Within DFT-PBE, Ru₂Si (space group P6₃/mmc, no. 194) (3 GPa) is found to have a DOS within ~0.2 eV of E_F of 1.283 states/eV per atom, a DOS spin polarization near E_F of -11.50 % and a largest atomic spin magnetic moment of 0.370 μB.
Within DFT-PBEsol, Pb₂ZrTaO₆ (space group P4/mmm, no. 123) (-1.5% equibiaxial strain in (001)) is found to have a DOS within ~0.2 eV of E_F of 0.425 states/eV per atom, an E_strained − E_unstrained of 8.278 meV atom⁻¹ and an average in-plane stress (σ_xx + σ_yy)/2 (tensile > 0) of -6.224 GPa.
Within DFT-r2SCAN, BaAlBO₃F₂ (space group P6̄2c, no. 190) (uniaxial ε_[0001] = +1.5%, ε_⊥ = 0) is found to have a nearest-neighbor distance averaged over all atoms of 1.732 Å, a minimum first-shell distance around O of 1.374 Å and a longest O bond length in the first coordination shell of 1.374 Å.
Within DFT-PBE, η-carbide Mo₆Ni₆C is found to have a net magnetic moment μ of 0.00 μ_B/atom.
SiGe (space group C2/c) (at 1 GPa) was studied in GFN1-xTB (tight binding) (remark: doubtful: the gap is so narrow that the bands may be inverted), where its electron effective mass m* equals 0.31 m_0.
Within DFT-PBEsol, GeSc2Se2Te2 (space group C2) is found to have a total-energy difference E − E(ordered Imm2) of 2.401 meV atom⁻¹.
Ge₃Hf₃N₈ (space group P6̄, no. 174) (ε_biax = -3% in the (0001) plane, all other strains zero) was studied in HSE06@PBE, where its calculated band gap equals 2.67 eV.
Cs2Au2Br5Cl (space group Fmm2) was studied in PBE+D3(BJ), where its electron effective mass m* equals 0.26 m_0.
Within GFN1-xTB (tight binding), InGa₄As₅ (space group R3m, no. 160) is found to have a mean atomic volume of 24.3 Å³/atom.
Sr2ZrPbO6 (space group P4/mmm) (on the lattice of Sr2TiPbO6) was studied in DFT-PBE (remark: doubtful), where its m_h* (harmonic average over directions) equals 0.558 m_0.
AlRu (space group R3̄m, no. 166) was studied in DFT-r2SCAN, where its density ρ equals 7.659 g/cm3, its nearest-neighbor distance averaged over all atoms equals 2.568 Å, its a equals 2.852 Å, its c lattice constant equals 11.82 Å and its Ru-site bond length averaged over the 12 nearest neighbours equals 2.710 Å. Measurements on AlRu (B2, Pm-3m) find a density of 7.95 g/cm³.
Within DFT (LDA), orthorhombic nickel monosilicide (space group Pnma, no. 62) (20 GPa) is found to have a calculated band gap of 0.00 eV. Measurements on NiSi (Pnma) at ambient pressure find a band gap of 0 eV (metallic, no gap).
CoHfO₃ (space group R3̄, no. 148) was studied in DFT-r2SCAN (remark: doubtful), where its m_h* (harmonic average over directions) equals 6.085 m_0.
Within DFT-PBEsol, ScNbO₄ (scandium niobate) (space group P4̄m2, no. 115) (20 GPa) is found to have a calculated minimum direct energy gap of 2.322 eV. In the lab, ScNbO4 (P2/c) shows an optical gap of 4.8 eV (from a fit with excitons, not a Tauc plot, at room temperature, by diffuse reflectance, on a powder).
Within DFT-PBE, RuCoSi₄ (space group R3̄m, no. 166) is found to have a formation energy of -0.30 eV atom⁻¹.
Within LAK, Hg₃Cd₄SeTe₆ (space group Cm, no. 8) is found to have an electron effective mass m* of 0.05 m_0.
Within DFT-PBEsol, TaNb₃C₂N₂ (space group Pmm2, no. 25) (+1.5% equibiaxial strain in (001)) is found to have a mean atomic volume of 11.2 Å³/atom.
Within DFT-PBEsol, Hf₂ZrCr₂N₅ (space group R3m, no. 160) (+1.5% equibiaxial strain in (0001)) is found to have an a of 3.163 Å, a c lattice constant of 36.31 Å, a density ρ of 9.853 g/cm3, a nearest-neighbor distance averaged over all atoms of 2.165 Å, a minimum first-shell distance around Zr of 2.241 Å and a longest Zr bond length in the first coordination shell of 2.284 Å.
HfTiSi2O8 (space group I-4m2) (+2.4% biaxial strain in the (001) plane) was studied in DFT-PBE, where its calculated band gap equals 2.34 eV.
Within GFN1-xTB (tight binding), GeSi₄C₄Sn (space group R3m, no. 160) (-0.8% equibiaxial strain in (0001)) is found to have a DOS within ~0.2 eV of E_F of 0.103 states/eV per atom.
Within DFT (LDA), MoReSe₄ (space group P6̄m2, no. 187) is found to have a DOS within ~0.2 eV of E_F of 0.610 states/eV per atom.
Pb₂GeSi (space group R3m, no. 160) was studied in TPSS, where its calculated band gap equals 0.00 eV.
8H-zinc sulfide (space group P6₃mc, no. 186) (-1% equibiaxial strain in (0001)) was studied in PBEsol+D3(BJ), where its electron effective mass m* equals 0.17 m_0. Experiment gives unstrained ZnS (F-43m) an electron mass of 0.2 m_e (infrared cyclotron resonance in pulsed fields).
Within DFT-PBE, MgTi₁₁Si₈ (space group P4/m, no. 83) (-1.6% equibiaxial strain in (001)) is found to have an a of 6.601 Å, a c lattice constant of 6.980 Å, a density ρ of 4.233 g/cm3, a nearest-neighbor distance averaged over all atoms of 2.489 Å, a minimum first-shell distance around Si of 2.345 Å and a longest Si bond length in the first coordination shell of 2.685 Å.